First-principles data

Within r2SCAN, orthorhombic ordered Sc0.5In0.5N [No. 26] is found to have a volume of 14.9 Å3/atom.
weberite-type TaY3O7 [No. 20] was studied in r2SCAN, where its net spin moment equals 0.00 μB per atom.
CuCrTiSe4 [Imma] was studied in r2SCAN, where its density equals 5.55 g/cm³, its signed distance to the hull of all other phases (positive above) equals -7 meV/atom, its crystal binding energy relative to isolated atoms equals 4.09 eV per atom and its electronic density of states at the Fermi level N(E_F) equals 0.07 per eV per atom. Measurements on CuCrTiSe4 (spinel, Fd-3m) find a density of 5.575 g/cm³ (X-ray density).
monoclinic Mo2Ba3O9 [No. 15] was studied in HSEsol, where its calculated band-gap energy equals 3.97 eV.
Within r2SCAN+rVV10, C38-type manganese aluminum germanide is found to have a formation energy per atom of -0.21 eV per atom.
rutile iron(II) fluoride was studied in HSE06, where its volume equals 12.3 Å3/atom. Measurements on it find a volume of 12.17 Å³/atom (diffraction).
trigonal RbGeIO6 [No. 149] was studied in HSE06, where its calculated band-gap energy equals 4.67 eV.
Within r2SCAN+U, Reuss's bound at 300 K, NiWO4 [P2/c] is found to have a bulk modulus at 300 K (Reuss average, r2SCAN+U) of 166.1 GPa. In experiments on NiWO4 (P2/c), the bulk modulus is 137 GPa (monoclinic wolframite, powder, high-pressure synchrotron XRD).